First-principles data

| formula | symmetry | case | method | remark | result | observed |
|---|---|---|---|---|---|---|
| sodium lithium zinc telluride NaLiZnTe₂ | P3m1 | - | r²SCAN+D3(BJ) | doubtful: it includes the strain energy of another functional's geometry | E_f -0.91 eV per atom | - |
| pyrochlore-type indium disilicate | - | at 15 gigapascals | r2SCAN | - | electron band mass 0.33 m₀ | - |
| hafnium cobalt palladium silicide Hf₃Co₂Pd₂Si₅ | Pmm2 | - | BEEF-vdW | - | E_f -0.49 eV per atom | - |
| Zn₉Te₂SeC₉ | P6̄2m | - | r2SCAN | - | density 5.921 g cm⁻³; avg. NN distance r_NN 1.932 Å; cell length a 6.218 Å; unit-cell edge length c 8.632 Å; average distance from the Zn site to the atoms in its nearest-neighbour shell 2.467 Å | - |
| C₂₈H₂₀N₂O₄ | C2/c | at 1.5 gigapascals | r²SCAN+D3(BJ) | - | volume 8.6 Å3/atom | C28H20N2O4 (C2/c) at ambient pressure: volume = 9.51 Å³/atom (123 K, diffraction) |
| barium tin fluoride Ba₃SnF₂ | Cmcm | at 1 gigapascals | PBEsol | - | volume 30.9 Å3/atom | - |
| Mn-Cu-Al compound MnCu₅Al | P4/mmm | - | PBEsol | not the ground state | density 7.208 g cm⁻³; avg. NN distance r_NN 2.490 Å; cell length a 3.508 Å; unit-cell edge length c 7.481 Å; average distance from the Cu site to the atoms in its nearest-neighbour shell 2.608 Å | - |
| BaZnSb2 | P4/nmm | +1.6% biaxial strain in the (001) plane | r2SCAN | - | strain component in the direction normal to (001) -1.393 % | - |
| ZrSiSe₄ | I4₁/a | - | SevenNet-l3i5 (machine-learned potential) | - | bulk modulus K 81 GPa | - |
| UAsS | P4/nmm | - | PBEsol | - | density of states N(E) averaged over approximately E_F ± 0.2 eV 1.641 states/eV per atom; spin polarization ratio near the Fermi energy 78.24 %; Hill-averaged shear modulus G_H 64.69 GPa; VRH-averaged elastic modulus E 162.5 GPa; single-crystal elastic constant C11 184.1 GPa; single-crystal elastic constant C12 131.1 GPa | - |
| Sr-Zn-Ga-Pb compound Sr₂Zn₃Ga₄Pb | P4̄m2 | - | WC | - | density of states N(E) averaged over approximately E_F ± 0.2 eV 0.333 states/eV per atom | - |
| ordered GeS₀.₂₅Te₀.₇₅ | R3m | +1% (0001) biaxial strain, out-of-plane dimension fixed | TPSSh | - | theoretical energy gap 0.68 eV | - |